| Crystal | Space group | Case | Theory | Remark | Result | experiment |
|---|---|---|---|---|---|---|
| SnSe2 | - | ultrathin sheet | r2SCAN meta-GGA | - | a-axis length 3.831 angstrom; average nearest-neighbour interatomic distance 2.715 angstrom; vertical distance between the top and bottom atoms 3.147 angstrom | - |
| Si3CGe2 | P3m1 | +1.5% biaxial strain in the (0001) plane | GGA-PBEsol | - | strain perpendicular to the (0001) plane -0.588 % | - |
| MnFe2Co4Ni5 | Pmm2, no. 25 | - | MACE-MPA-0 (machine-learned potential) | - | E_form -0.05 eV/atom | - |
| Ta | Im-3m, no. 229 | - | r2SCAN meta-GGA | - | volume 18.0 Å^3/atom | volume 18.01 Å³/atom (diffraction) |
| Li3NbS4 | P-43m, no. 215 | under biaxial strain of +1.5% in the (001) plane | GW (G0W0@PBE) | - | theoretical E_gap 5.09 eV | - |
| Ga3TeSe2 | Cm, no. 8 | -3.6% equibiaxial strain in (001), other strain components zero | PBE+D3(BJ) | - | average nearest-neighbour interatomic distance 2.462 angstrom; shortest Ga–neighbor distance in the first coordination shell 2.405 angstrom; maximum distance from Ga to its first-shell neighbors 2.648 angstrom | - |
| LuScTe2 | R-3m, no. 166 | - | SevenNet-0 (machine-learned potential) | - | volume 26.6 Å^3/atom | - |
| bcc Mg | - | - | GGA-PBE | doubtful | mean Fermi speed 11.05 10⁵ m/s | - |
| CdPbSSe | R3m, no. 160 | - | GGA-PBEsol | - | density 5.734 g/cm3; average nearest-neighbour interatomic distance 2.629 angstrom; a-axis length 4.316 angstrom; length of lattice vector c 23.20 angstrom; average distance from the Pb site to its 4 nearest neighbors 2.856 angstrom | - |
| In2AsP | P-4m2, no. 115 | uniaxial strain ε = -2% along [001] | GGA-PBE | - | a-axis length 4.325 angstrom; length of lattice vector c 5.955 angstrom; density 5.002 g/cm3; average nearest-neighbour interatomic distance 2.611 angstrom; shortest P–neighbor distance in the first coordination shell 2.597 angstrom; maximum distance from P to its first-shell neighbors 2.597 angstrom | - |
| W2S3Se | - | ultrathin sheet, +1% equibiaxial in-plane strain | HSE06 hybrid DFT | doubtful | CBM depth below vacuum 4.07 eV | - |
| B2AsP | R3m, no. 160 | - | GGA-PBEsol | - | theoretical direct gap Eg,dir 2.594 eV | - |
| LaTiNO2 | I212121, no. 24 | - | r2SCAN meta-GGA | doubtful: it includes the strain energy of another functional's geometry | E_form -3.04 eV/atom | - |
| double perovskite Ba2MgWO6 | Fm-3m, no. 225 | - | GGA-PBEsol | - | volume 13.2 Å^3/atom | volume 13.35 Å³/atom (diffraction) |
| spinel Lu2CdS4 | - | under biaxial strain of -0.8% in the (001) plane | MACE-MPA-0 (machine-learned potential) | - | strain energy 0.714 meV atom⁻¹; avg. in-plane stress (+ = tension) -0.577 GPa | - |
| Y2InGaS6 | P-6m2, no. 187 | - | MACE-MPA-0+D3(BJ) (machine-learned potential) | - | G_VRH 16.84 GPa; Young's modulus (Voigt–Reuss–Hill average) 47.03 GPa; second-order elastic constant C11 90.20 GPa; second-order elastic constant C12 73.48 GPa; second-order elastic constant C13 63.72 GPa; second-order elastic constant C33 100.0 GPa | - |